Simulation summary

Mn2CoPtNi12 (I4/mmm, #139) was studied in r²SCAN, where its density of states within about 0.4 eV of the Fermi level equals 0.822 states/eV per atom, its spin polarisation near the Fermi level equals -60.24 % and its largest spin moment on one atom equals 3.603 μB.
a (101)-oriented tetragonal WSi2 surface (9.0 Å slab) was studied in AM05, where its density of states within about 0.2 eV of the Fermi level equals 0.442 states/eV per atom.
Within GGA-PBE, Si3Ge (Imm2) is found to have a lattice constant a of 3.904 Å, a lattice constant b of 12.89 Å, a lattice constant c of 6.756 Å, a density of 3.064 g/cm³, a mean distance to the nearest neighbour of 2.378 Å and a shortest distance between two atoms other than H of 2.361 Å.
Within optB88-vdW, a two-dimensional crystal of HfZrS4 (C2/m, #12) (2-layer) is found to have an electron affinity of 5.57 eV.
A neutral selenium vacancy (next to 4 Cd) in CdZnSSe (P3m1, #156) (32-atom supercell, referenced to the pure elements) was studied in PET-OMat-S (machine-learned potential), where its formation energy equals 2.05 eV.
NaAg2Al3O6 (C2/m) was studied in GGA-PBEsol, where its formation energy equals -2.09 eV/atom.
Within r²SCAN+D3(BJ), a two-dimensional crystal of CdTeMoO6 (P-42_1m, #113) (2-layer) is found to have a hole mass (harmonic mean over directions) of 3.713 m_e.
A neutral gallium interstitial in InGa3N4 (P6_3mc, #186) (48-atom supercell) was studied in PBE+D3(BJ), where its net spin moment of the cell equals 0.926 μB and its largest spin moment on one atom equals 0.148 μB.
Within MACE-MPA-0 (machine-learned potential), Ta3CN2 (Amm2) is found to have a formation energy of -0.75 eV/atom.
Experiment gives Li2La2Ge3 (Cmcm) a volume of 21.55 Å³/atom (200 K, diffraction). Li2La2Ge3 (Cmcm, #63) was studied in LAK, where its volume equals 22.5 Å³/atom.
Within SevenNet-0 (machine-learned potential), Ti2TaPd3Ge3 (Amm2, #38) is found to have a volume of 16.0 Å³/atom.
W6Mo (C2/m, #12) was studied in PET-OMat-S (machine-learned potential), where its bulk modulus equals 287 GPa.